First-principles data

- TaNbW2As8 (Cm): r2SCAN meta-GGA electronic DOS in a window of about ±0.4 eV centered on the Fermi energy 0.319 states/eV per atom
- boron monoarsenide (BAs) (P63/mmc): DFT-LDA (remark: doubtful) shear modulus (VRH average) 40.72 GPa, E_Hill 100.4 GPa, elastic modulus C11 344.2 GPa, elastic modulus C12 107.9 GPa, elastic modulus C13 -2.18 GPa, elastic modulus C33 26.21 GPa [experiment: BAs (cubic, F-43m): Young's modulus = 388 GPa (single crystal); BAs (zincblende, F-43m): shear modulus = 128 GPa (single crystal, averaged)]
- AlBN2 (P-6m2), under 4 GPa pressure: rVV10 electron effective mass 0.60 m_e
- wurtzite AlAs (P63mc), -3% biaxial strain in the (0001) plane: PBE0@PBE theoretical min. direct gap 3.406 eV [experiment: unstrained AlAs (F-43m): smallest direct gap = 3.02 eV]
- ZnPb2O3, nanosheet, with the lattice vectors of ZnSn2O3: DFT (PBE) electron affinity (EA) 2.18 eV
- GaBSb2 (P-4m2): r2SCAN meta-GGA shear modulus (VRH average) 49.99 GPa, E_Hill 121.9 GPa, elastic modulus C11 142.4 GPa, elastic modulus C12 24.46 GPa, elastic modulus C13 45.97 GPa, elastic modulus C33 133.5 GPa
- SnGe2Se3 (Cm): DFT (PBE) volumetric mass density 5.421 g cm⁻³, mean nearest-neighbour distance 2.694 angstrom, cell length a 18.08 angstrom, cell length b 4.071 angstrom, c-axis lattice parameter 4.245 angstrom, lattice angle β of the conventional cell 100.8 degrees
- Ba3SrSn4O12 (Pmm2), -2.4% uniaxial strain along [100]: MACE-MPA-0 (machine-learned potential) average volume per atom 14.3 Å³ per atom
- GeSi3 (Pmn21): GFN1-xTB (tight binding) average volume per atom 22.5 Å³ per atom
- Al4PAs2Sb (Pmm2): HSE06@PBE theoretical band-gap energy 1.56 eV
- cubic perovskite barium zirconium oxide, under 8 GPa pressure, Pm-3m starting geometry: DFT (PBE) theoretical band-gap energy 3.34 eV [experiment: BaZrO3 (Pm-3m) at ambient pressure: band gap = 4.97 eV (powder, 295 K, diffuse reflectance)]
- HfSiC2 (P3m1): PET-OMat-S (machine-learned potential) average volume per atom 13.3 Å³ per atom
- NaLaSn2O6 (Imm2): HSE06@PBE theoretical min. direct gap 3.828 eV
- TiNbVN3 (Imm2): DFT-LDA electronic DOS in a window of about ±0.2 eV centered on the Fermi energy 0.590 states/eV per atom, highest spin magnetic moment among all atomic sites 0.000 μB
- AgScSe2 (I41/amd): DFT (PBE) formation energy per atom -1.03 eV/atom
- TaWMo2Si8 (I-4m2): CHGNet 0.3.0 (machine-learned potential) average volume per atom 13.9 Å³ per atom